Calculated properties

Within PBE0@PBE, monoclinic ordered WS0.75Se1.25 (space group No. 8) (Cm order with 50% unlike pairs) is found to have a calculated smallest direct gap of 2.488 eV.
A nanosheet of NbWS4 (on the lattice of NbWSe4) was studied in PBEsol, where its N(E) within ~0.2 eV of E_F equals 0.395 states/eV per atom.
Within r2SCAN, monoclinic Li3AlGa2S3Se3 (space group No. 8) (remark: doubtful) is found to have an effective mass of electrons of 0.44 m_e.
Within MACE-MPA-0+D3(BJ) (machine-learned potential), hexagonal Rb5SeCl3 (space group No. 189) is found to have a mean atomic volume of 50 Å3/atom.
orthorhombic Hf3SiO8 (space group No. 25) was studied in PBE, where its mean atomic volume equals 11 Å3/atom.
Ba4MgZnAs4 (space group I222) was studied in PBE, where its cell parameter a equals 6.677 Å, its b-axis length equals 7.067 Å, its unit-cell edge length c equals 13.60 Å, its ρ equals 4.860 g cm⁻³, its ⟨d_NN⟩ equals 2.927 Å and its shortest As–neighbor distance in the first coordination shell equals 2.642 Å.
orthorhombic Cu2SnP2Cl2 (space group No. 42) was studied in PBE+D3(BJ), where its maximum first-shell bond length around phosphorus equals 2.245 Å.
Within PET-OMat-S (machine-learned potential), orthorhombic VW2MoSi8 (space group No. 65) is found to have a K_0 of 200 GPa.
M'-type lutetium tantalate was studied in PBEsol, where its shortest Lu–neighbor distance in the first coordination shell equals 2.239 Å and its maximum first-shell bond length around lutetium equals 2.494 Å.
trigonal Te (space group P3121) was studied in MS2, where its C44 equals 37.97 GPa, its polycrystalline Poisson's ratio ν (Hill average) equals 0.188, its longitudinal sound speed in the polycrystalline material equals 2.784 km/s, its transverse acoustic velocity v_T in polycrystalline form equals 1.726 km/s and its Debye temperature from elastic wave velocities equals 177.2 K. Experiment gives it a C44 of 30.9 GPa (at room temperature, on a single crystal), a Poisson's ratio of 0.33 (hexagonal), a longitudinal speed of sound of 2610 m/s, a transverse speed of sound of 1.41 km/s (polycrystal, 98% dense, ultrasonic pulse-echo) and a Debye temperature of 153 K (low-temperature value).
Within PBEsol, orthorhombic MgZnGeO4 (space group No. 74) (-2% uniaxial strain along [100]) is found to have an E_strain of 3.324 meV per atom and a tension-positive uniaxial stress of -4.936 GPa.
tetragonal ZrVN2 (space group No. 123) (+2.25% uniaxial strain along [110]) was studied in revTPSS, where its N(E) within ~0.2 eV of E_F equals 0.635 states/eV per atom, its average Fermi velocity equals 3.960 10⁵ m/s, its spin polarization near E_F equals 47.24 % and its largest on-site spin moment equals 1.340 μ_B.
trigonal Ti3Ta2Nb3C4 (space group No. 156) (+1.2% biaxial strain in the (0001) plane) was studied in PBEsol, where its N(E) within ~0.4 eV of E_F equals 0.722 states/eV per atom, its E_strain equals 5.825 meV per atom and its average in-plane stress (tensile positive) equals 5.655 GPa.
Within LDA, tetragonal KNaTa2S6 (space group No. 123) (remark: doubtful) is found to have a N(E) within ~0.2 eV of E_F of 0.312 states/eV per atom.
Within PBEsol, a nanosheet of Sb2Te2S (remark: doubtful: it includes the strain energy of another functional's geometry) is found to have a formation energy from the elements of -0.2 eV per atom.
Within MACE-MPA-0 (machine-learned potential), monoclinic ordered Mg0.375Zn0.625O (space group No. 5) is found to have a mean atomic volume of 13 Å3/atom.
monoclinic InGa5Se4S2 (space group No. 8) (+2.4% biaxial strain in the (100) plane) was studied in PBE+D3(BJ), where its effective mass of electrons equals 0.12 m_e.
Within PBEsol, tetragonal Zr2Ag (space group No. 139) is found to have a bulk resistivity × MFP, basal plane of 14.63 10⁻¹⁶ Ω m² and a ρ_0 × λ (∥ c) of 12.36 10⁻¹⁶ Ω m².
Within PBEsol, rocksalt germanium selenide (space group No. 225) is found to have a G_VRH of 44.78 GPa, a Hill Young's modulus E_H of 109.3 GPa, a C11 of 185.5 GPa, a C12 of 4.82 GPa, a C44 of 26.82 GPa and a polycrystalline Poisson's ratio ν (Hill average) of 0.220.
Within PBE, trigonal Lu2InGaO6 (space group No. 164) is found to have an effective mass of electrons of 0.22 m_e.
Within PBEsol, BaSrTi2O6 (space group R3m) (+2% biaxial strain in the (0001) plane) is found to have an effective mass of electrons of 1.11 m_e.
Within PBEsol, tetragonal PtNi3Ge4 (space group No. 123) (at 15 GPa) is found to have a N(E) within ~0.2 eV of E_F of 0.449 states/eV per atom.
TiSiC2 (space group R3m) was studied in PBE, where its hole effective mass m_h* harmonically averaged over directions equals 1.422 m_e, its G_VRH equals 70.81 GPa, its Hill Young's modulus E_H equals 187.8 GPa, its C11 equals 340.0 GPa and its C12 equals 102.0 GPa.
Within PBEsol, monoclinic Al2SbBi (space group No. 6) (Pm order with 44% unlike pairs) is found to have an effective mass of electrons of 0.03 m_e.